Computed values

TlCd2InF8 (space group P2/m)
functional: HSE06
calculated smallest valence-to-conduction band separation at the same k-point: 4.08 eV
calculated band gap in the presence of spin-orbit coupling: 3.28 eV
calculated SOC-corrected minimum direct gap: 4.06 eV

Tl2Y2UTe6 (space group C2/m, monoclinic)
functional: HSE06
calculated smallest valence-to-conduction band separation at the same k-point: 1.47 eV

C14H9ClN2O2S (space group P-1, triclinic)
functional: HSE06
calculated smallest valence-to-conduction band separation at the same k-point: 3.01 eV
calculated band gap in the presence of spin-orbit coupling: 3.01 eV

BaAu2S2 (space group I41/amd, tetragonal)
functional: HSE06
calculated smallest valence-to-conduction band separation at the same k-point: 2.49 eV
calculated band gap in the presence of spin-orbit coupling: 2.35 eV
calculated SOC-corrected minimum direct gap: 2.42 eV
expt.: optical gap 2.49 eV (at an unstated temperature), band gap 2.49 eV

Na2FeO4 (space group Cmcm, orthorhombic)
functional: HSE06
calculated smallest valence-to-conduction band separation at the same k-point: 3.35 eV

Cu2CdSiTeS3 (space group Cm)
functional: HSE06
calculated smallest valence-to-conduction band separation at the same k-point: 1.80 eV
calculated band gap in the presence of spin-orbit coupling: 1.70 eV
calculated SOC-corrected minimum direct gap: 1.74 eV

CsRb2OsBr8 (space group P-1, triclinic)
functional: HSE06
calculated smallest valence-to-conduction band separation at the same k-point: 0.32 eV

CeOF (space group P4/nmm)
functional: HSE06
calculated smallest valence-to-conduction band separation at the same k-point: 3.91 eV